DFT results

Measurements on ZnS (F-43m) find a volume of 19.84 Å³/atom (diffraction). zincblende ZnS (F-43m, #216) was studied in DFT (r2SCAN), where its volume equals 19.5 Å³/atom. NiCu (Pm-3m, #221) was studied in DFT (LDA), where its volume equals 10.4 Å³/atom. PtCu4 (R-3m) was studied in DFT (r2SCAN), where its volume equals 12.5 Å³/atom. Within DFT-PBE, NdCr$_4$B (P6/mmm, #191) is found to have a volume of 14.0 Å³/atom. Ca$_2$SbI (P3m1, #156) was studied in DFT-PBE, where its volume equals 39.6 Å³/atom. Sc2InAlO6 (P-6m2) was studied in SevenNet-0 (machine-learned potential), where its volume equals 12.0 Å³/atom. Within BLYP, MgZn$_5$O$_6$ (R3, #146) is found to have a volume of 12.7 Å³/atom. KLiSO (P3m1, #156) was studied in DFT-PBE, where its volume equals 21.1 Å³/atom. Within DFT-PBEsol, Al$_2$NP (P-4m2, #115) (+1.6% biaxial strain in the (110) plane) is found to have a volume of 15.1 Å³/atom. Within PBE+D3(BJ), ordered In$_{0.5}$Ga$_{0.5}$Se$_{0.5}$Te$_{0.5}$ (R3m, #160) (+1% biaxial strain in the (0001) plane) is found to have a volume of 29.7 Å³/atom. In the lab, CoFe (Pm-3m) shows a volume of 11.66 Å³/atom (diffraction). CoFe (R-3m, #166) was studied in DFT-PBE, where its volume equals 11.4 Å³/atom. MgCdZn$_4$S$_6$ (R3m, #160) (-0.5% biaxial strain in the (11-20) plane) was studied in DFT (LDA), where its volume equals 19.9 Å³/atom. In the lab, unstrained Th3Ge2 (P4/mbm) shows a volume of 26.51 Å³/atom (diffraction). Th$_3$Ge$_2$ (P4/mbm, #127) (-1.5% biaxial strain in the (001) plane) was studied in DFT-PBEsol, where its volume equals 25.2 Å³/atom. When GaN (P63mc) is measured, the volume is 11.52 Å³/atom (diffraction). Within r2SCAN+D4, zinc-blende GaN (F-43m) is found to have a volume of 11.3 Å³/atom. As measured, ErGa3 (Pm-3m) at ambient pressure has a volume of 18.67 Å³/atom (diffraction). ErGa3 (Pm-3m) (at 5 GPa) was studied in DFT-PBEsol, where its volume equals 17.0 Å³/atom. ordered Hg$_{0.75}$Zn$_{0.25}$S$_{0.5}$Se$_{0.5}$ (Cm, #8) was studied in Stillinger-Weber (force field), where its volume equals 25.2 Å³/atom. Within PET-MAD-S 1.6+D3(BJ) (machine-learned potential), ordered YSc$_{0.5}$In$_{0.5}$N$_2$ (R-3m, #166) (+2% biaxial strain in the (10-10) plane) is found to have a volume of 13.5 Å³/atom. Experiment gives unstrained ZrOS (P213) a volume of 15.40 Å³/atom (diffraction). tetragonal ZrOS (-2% uniaxial strain along [110]) was studied in PET-OMAD-S (machine-learned potential), where its volume equals 13.3 Å³/atom. In the lab, AlN (P63mc) shows a volume of 10.43 Å³/atom (diffraction). zincblende AlN was studied in DFT (r2SCAN), where its volume equals 10.4 Å³/atom. In the lab, AlH3 (Pnnm) at ambient pressure shows a volume of 9.52 Å³/atom (293 K, diffraction). Within PW91, AlH3 (R-3c) (at 4.5 GPa) is found to have a volume of 7.6 Å³/atom. Within PET-OMat-S (machine-learned potential), CdPbS$_2$ (P4/mmm, #123) is found to have a volume of 24.1 Å³/atom. Fe$_4$Co$_3$Ni (Pmm2, #25) (-2% biaxial strain in the (010) plane) was studied in DFT-PBEsol (remark: doubtful), where its volume equals 10.1 Å³/atom. Measurements on SrSnO3 (Pnma) find a volume of 13.13 Å³/atom (diffraction). cubic SrSnO$_3$ was studied in DFT (r2SCAN), where its volume equals 13.4 Å³/atom. AlB$_2$As$_3$ (P-3m1, #164) (at 3 GPa) was studied in PBE+D3(BJ), where its volume equals 15.5 Å³/atom.